{"formula": "ε-ZrH2", "sg": "I4/mmm", "xc": "DFT (LDA)", "second-order elastic constant C13 [GPa]": 121.7, "second-order elastic constant C33 [GPa]": 159.4, "second-order elastic constant C44 [GPa]": 36.80, "νH": 0.392, "longitudinal wave speed cL in a polycrystal [km s⁻¹]": 5.736, "transverse sound velocity vt of the polycrystalline aggregate [km s⁻¹]": 2.422}
{"formula": "ZnSiN2", "sg": "P3m1", "xc": "DFT (PBE)", "second-order elastic constant C13 [GPa]": 76.82, "second-order elastic constant C33 [GPa]": 367.4, "second-order elastic constant C44 [GPa]": 72.17, "νH": 0.268, "longitudinal wave speed cL in a polycrystal [km s⁻¹]": 7.849, "transverse sound velocity vt of the polycrystalline aggregate [km s⁻¹]": 4.420}
{"formula": "GaInS2", "sg": "R3m", "xc": "PBE+D3(BJ)", "second-order elastic constant C13 [GPa]": 12.47, "second-order elastic constant C33 [GPa]": 38.18, "second-order elastic constant C44 [GPa]": 12.06}
{"formula": "HfSiC2", "sg": "P3m1", "xc": "DFT (PBE)", "second-order elastic constant C13 [GPa]": 98.72, "second-order elastic constant C33 [GPa]": 334.8, "second-order elastic constant C44 [GPa]": 15.11, "νH": 0.366}
{"formula": "HgCdMgSe3", "sg": "P3m1", "xc": "DFT (r2SCAN)", "second-order elastic constant C13 [GPa]": 34.76, "second-order elastic constant C33 [GPa]": 79.23, "second-order elastic constant C44 [GPa]": 13.23, "νH": 0.362, "longitudinal wave speed cL in a polycrystal [km s⁻¹]": 3.538, "transverse sound velocity vt of the polycrystalline aggregate [km s⁻¹]": 1.648}
{"formula": "Mo2W2Se7Te", "sg": "P3m1", "xc": "PBE+D3(BJ)", "second-order elastic constant C13 [GPa]": 13.43, "second-order elastic constant C33 [GPa]": 67.18, "second-order elastic constant C44 [GPa]": 23.28, "νH": 0.195}
{"formula": "Sn3SiO8", "sg": "R-3", "xc": "DFT (PBE)", "second-order elastic constant C13 [GPa]": 103.4, "second-order elastic constant C33 [GPa]": 413.7, "second-order elastic constant C44 [GPa]": 89.45, "νH": 0.283, "longitudinal wave speed cL in a polycrystal [km s⁻¹]": 7.242, "transverse sound velocity vt of the polycrystalline aggregate [km s⁻¹]": 3.983}
{"formula": "2H-WSe2", "experiment": "WSe2 (2H, P63/mmc): C33 = 52.1 GPa (few layers, 300 K, Raman spectroscopy with linear chain analysis), C44 = 18.6 GPa (few layers, 300 K, Raman spectroscopy with linear chain analysis)", "xc": "GFN1-xTB (tight binding)", "second-order elastic constant C13 [GPa]": 11.90, "second-order elastic constant C33 [GPa]": 77.22, "second-order elastic constant C44 [GPa]": 17.50, "νH": 0.207}
{"formula": "Al3P2As", "sg": "P3m1", "xc": "PBE+D3(BJ)", "second-order elastic constant C13 [GPa]": 43.96, "second-order elastic constant C33 [GPa]": 161.4, "second-order elastic constant C44 [GPa]": 39.19, "νH": 0.272, "calculated Vickers hardness (empirical relation) [GPa]": 6.745, "longitudinal wave speed cL in a polycrystal [km s⁻¹]": 7.070}
{"formula": "ZrTaCN", "sg": "P3m1", "xc": "DFT (PBEsol)", "second-order elastic constant C13 [GPa]": 99.12, "second-order elastic constant C33 [GPa]": 725.0, "second-order elastic constant C44 [GPa]": 76.98}
{"formula": "Al2ScYN4", "sg": "R-3m", "xc": "DFT (PBEsol)", "second-order elastic constant C13 [GPa]": 96.70, "second-order elastic constant C33 [GPa]": 465.0, "second-order elastic constant C44 [GPa]": 123.6, "νH": 0.250, "longitudinal wave speed cL in a polycrystal [km s⁻¹]": 8.936, "transverse sound velocity vt of the polycrystalline aggregate [km s⁻¹]": 5.159}
{"formula": "LuSi2NbO8", "sg": "I-4m2", "xc": "DFT (PBEsol)", "second-order elastic constant C13 [GPa]": 139.9, "second-order elastic constant C33 [GPa]": 482.0, "second-order elastic constant C44 [GPa]": 99.62, "νH": 0.297, "longitudinal wave speed cL in a polycrystal [km s⁻¹]": 7.822, "transverse sound velocity vt of the polycrystalline aggregate [km s⁻¹]": 4.206}
{"formula": "Al3As2Sb", "sg": "I-4m2", "xc": "DFT (PBEsol)", "second-order elastic constant C13 [GPa]": 49.10, "second-order elastic constant C33 [GPa]": 95.04, "second-order elastic constant C44 [GPa]": 44.59}
{"formula": "Al3AsSb2", "sg": "P3m1", "xc": "r2SCAN+D3(BJ)-ATM", "second-order elastic constant C13 [GPa]": 29.74, "second-order elastic constant C33 [GPa]": 134.9, "second-order elastic constant C44 [GPa]": 28.07, "νH": 0.264, "calculated Vickers hardness (empirical relation) [GPa]": 5.263, "longitudinal wave speed cL in a polycrystal [km s⁻¹]": 5.143}
{"formula": "ZnHgCdS3", "sg": "P3m1", "xc": "DFT (PBEsol)", "second-order elastic constant C13 [GPa]": 47.76, "second-order elastic constant C33 [GPa]": 115.8, "second-order elastic constant C44 [GPa]": 17.60, "νH": 0.360, "longitudinal wave speed cL in a polycrystal [km s⁻¹]": 4.009, "transverse sound velocity vt of the polycrystalline aggregate [km s⁻¹]": 1.874}
{"formula": "Zn4CdS5", "sg": "I-4m2", "xc": "DFT (PBE)", "second-order elastic constant C13 [GPa]": 52.02, "second-order elastic constant C33 [GPa]": 82.66, "second-order elastic constant C44 [GPa]": 31.88, "νH": 0.331, "longitudinal wave speed cL in a polycrystal [km s⁻¹]": 4.799, "transverse sound velocity vt of the polycrystalline aggregate [km s⁻¹]": 2.410}